{"formula": "melilite-type O7Si2Sr2Zn", "xc": "DFT (LDA)", "computed maximum bandgap in the neighbourhood of the Fermi energy [eV]": 4.023, "computed highest occupied to lowest unoccupied eigenvalue gap [eV]": 4.023}
{"formula": "delafossite CuLaO2", "sg": "R-3m", "case": "Cd_Cu defect, x_Cd = 25%", "xc": "WC", "computed maximum bandgap in the neighbourhood of the Fermi energy [eV]": 1.380, "computed highest occupied to lowest unoccupied eigenvalue gap [eV]": 0.000}
{"formula": "BeO", "sg": "P63/m", "xc": "DFT (r2SCAN)", "computed maximum bandgap in the neighbourhood of the Fermi energy [eV]": 7.051, "computed highest occupied to lowest unoccupied eigenvalue gap [eV]": 7.051, "experiment": "BeO (adamantine): band gap = 10.5 eV (300 K)"}
{"formula": "M-O4TaY", "case": "Ce_Y defect, 1 out of 4", "xc": "DD-r²SCANH", "computed maximum bandgap in the neighbourhood of the Fermi energy [eV]": 3.171, "computed highest occupied to lowest unoccupied eigenvalue gap [eV]": 2.988, "cell spin magnetic moment [μ_B]": 1, "largest on-site spin moment [μ_B]": 0.962, "experiment": "undoped O4TaY (C2/c): band gap = 5.0 eV (transmittance)"}